{"formula": "KEuAg2As2", "sg": "P-3m1", "xc": "PBEsol", "net moment [μB/atom]": 1.0}
{"formula": "MgCdHF3", "sg": "Cmcm, no. 63", "xc": "PBEsol", "lattice constant a [Å]": 6.932, "lattice constant b [Å]": 6.487, "lattice constant c [Å]": 6.668, "density [g/cm³]": 4.314, "mean distance to the nearest neighbour [Å]": 1.898, "shortest distance from H to its first shell of neighbours [Å]": 1.781}
{"formula": "ordered PbZr0.5Ti0.5O3", "sg": "P4mm, no. 99", "xc": "PBEsol", "density [g/cm³]": 7.966, "mean distance to the nearest neighbour [Å]": 2.035, "lattice constant a [Å]": 5.629, "lattice constant c [Å]": 4.272, "shortest distance from Pb to another atom [Å]": 2.518}
{"formula": "Ag2Ga", "sg": "P-62m, no. 189", "xc": "PET-OMat-S (machine-learned potential)", "volume [Å³/atom]": 17}
{"formula": "Li2PBiO6", "sg": "R3, no. 146", "xc": "AM05", "volume [Å³/atom]": 11}
{"formula": "diamond cubic Si", "sg": "Fd-3m", "xc": "PBE", "shear modulus (Hill average) [GPa]": 62.67, "Young's modulus (Hill average) [GPa]": 152.1, "elastic constant C11 [GPa]": 152.5, "elastic constant C12 [GPa]": 56.27, "elastic constant C44 [GPa]": 74.79, "observed": "shear modulus = 66.5 GPa, Young's modulus = 170 GPa (single crystal, LSI chip), C11 = 165 GPa (diamond, Brillouin scattering of the LA mode), C12 = 64 GPa (single crystal, 300 K), C44 = 79.57 GPa (single crystal, 298 K)"}
{"formula": "SnPbSi2O8", "sg": "Imm2, no. 44", "case": "5 GPa", "xc": "PBEsol", "lattice constant a [Å]": 6.437, "lattice constant b [Å]": 6.349, "lattice constant c [Å]": 5.997, "density [g/cm³]": 6.911, "mean distance to the nearest neighbour [Å]": 1.808, "mean distance from the Pb site to its 6 nearest neighbours [Å]": 2.099}
{"formula": "Ni6BSi2", "sg": "P-62m", "case": "+1% biaxial strain in the (0001) plane, other dimensions held", "xc": "rSCAN", "density of states within about 0.2 eV of the Fermi level [states/eV per atom]": 0.450}
{"formula": "FeCoPdNi", "sg": "Pmmm, no. 47", "xc": "PET-OMat-S (machine-learned potential)", "bulk modulus [GPa]": 179}
{"formula": "ordered K0.5Li0.5TaO3", "sg": "R3, no. 146", "case": "9 GPa", "xc": "PBE", "calculated band gap [eV]": 2.9}
{"formula": "ordered NiSi0.25Ge0.75", "sg": "Pm, no. 6", "case": "+2% uniaxial strain parallel to [001]", "xc": "AM05", "density of states within about 0.2 eV of the Fermi level [states/eV per atom]": 0.317}
{"formula": "covellite cupric sulfide", "sg": "P6_3/mmc, no. 194", "xc": "revPBE", "density of states within about 0.4 eV of the Fermi level [states/eV per atom]": 0.328}
{"formula": "ordered KTa0.5Nb0.5O3", "sg": "P4/mmm, no. 123", "case": "+4.5% uniaxial strain parallel to [100]", "xc": "LDA", "energy relative to the unstrained cell [meV/atom]": 29.86, "uniaxial stress, positive in tension [GPa]": 16.11}
{"formula": "tungsten(IV) selenide", "sg": "P6_3/mmc, no. 194", "case": "cell parameters taken from WS2", "xc": "rev-vdW-DF2", "remark": "without LO-TO splitting", "top optical phonon [cm-1]": 319, "observed": "unstrained WSe2 (P63/mmc): highest zone-centre phonon = 310 cm⁻¹ (resonant Raman scattering)"}
{"formula": "In2B2P3Sb", "sg": "Cmm2", "xc": "PET-OMAD-S (machine-learned potential)", "remark": "without LO-TO splitting", "top optical phonon [cm-1]": 683}
{"formula": "Hf3TiO8", "sg": "C222", "case": "-1% biaxial strain in the (001) plane", "xc": "MACE-MPA-0+D3(BJ) (machine-learned potential)", "energy relative to the unstrained cell [meV/atom]": 1.644, "mean in-plane stress, positive in tension [GPa]": -1.982}